DFT results

Q: What does hybrid DFT (HSE06) give for rhombohedral barium hexafluorostannate (R3̄)?
A: The calculated smallest direct gap is 7.85 eV.

Q: What does DFT (r2SCAN) give for ScTaC2 (R-3m)?
A: The calculated energy band gap is 0.00 eV.

Q: What does r2SCAN+rVV10 give for Rb$_{3}$Ag$_{3}$Nb$_{2}$S$_{8}$ (C2, monoclinic)?
A: The mass density is 3.84 g/cm³, the signed distance to the hull of all other phases (positive above) is -2 meV per atom and the atomisation energy per atom is 4.17 eV/atom.

Task: estimate the DFT-PBEsol result for BaCo$_{2}$Si$_{2}$ (I4/mmm, tetragonal).
Answer: mass density 5.77 g/cm³ and density of states at the Fermi energy 0.34 per eV per atom

Q: What does DFT (r2SCAN) give for SrMgIn$_{3}$ (I-4m2, tetragonal)?
A: The mean atomic volume is 27.9 Å³ per atom.

Task: estimate the DFT (r2SCAN) result for Ca$_{2}$Pt$_{9}$B$_{4}$ (P-6m2, hexagonal).
Answer: mass density 13.42 g/cm³, signed distance to the hull of all other phases (positive above) -38 meV per atom, atomisation energy per atom 6.01 eV/atom and density of states at the Fermi energy 0.18 per eV per atom

Q: What does DFT (r2SCAN) give for Ni$_{2}$HfO$_{4}$ (I4$_{1}$/a, tetragonal)?
A: The shear modulus G is 100 GPa and the Young's modulus (Y) is 264 GPa.

Q: What does DFT (r2SCAN) give for Li$_{6}$Zn$_{5}$O$_{8}$ (P1, triclinic)?
A: The calculated smallest direct gap is 2.54 eV.

Task: estimate the hybrid DFT (HSE06) result for Pb$_{3}$ZrTi$_{2}$O$_{9}$ (Pmm2, orthorhombic).
Answer: calculated smallest direct gap 3.62 eV

Task: estimate the DFT (r2SCAN) result for BaCuCrS3 (Cmcm).
Answer: compression modulus 69 GPa

Task: estimate the DFT (r2SCAN) result for Sr3ZnTiN4 (P4/nmm).
Answer: magnetization M 0.00 Bohr magnetons per atom

Q: What does r2SCAN+U give for BeMnSiO$_{4}$ (Pc, monoclinic)?
A: The maximum on-site magnetic moment is 4.14 μ_B, the magnetization is 0.00 T and the energy gain of the FM state over the most stable alternative spin configuration is -7.6 meV per magnetic atom.

Task: estimate the DFT (r2SCAN) result for silver indium telluride (AgInTe$_{2}$) (Fm-3m, cubic).
Answer: E$_{form}$ 0.15 eV/atom
In experiments on AgInTe2 (I-42d), the formation enthalpy is -115 kJ/mol (at 298 K, by electromotive force measurements).

Q: What does DFT-PBE give for lithium metavanadate (LiVO$_{3}$) (R3c, rhombohedral)?
A: The E$_{form}$ is -2.30 eV/atom.

Q: What does r2SCAN+rVV10 give for rubidium hexafluoronickelate(IV) (Rb$_{2}$NiF$_{6}$) (Fm-3m, cubic)?
A: The shear modulus G is 11 GPa and the Young's modulus (Y) is 30 GPa.

Task: estimate the DFT (r2SCAN) result for Co$_{3}$Ga (P6$_{3}$/mmc, hexagonal).
Answer: E$_{form}$ -0.01 eV/atom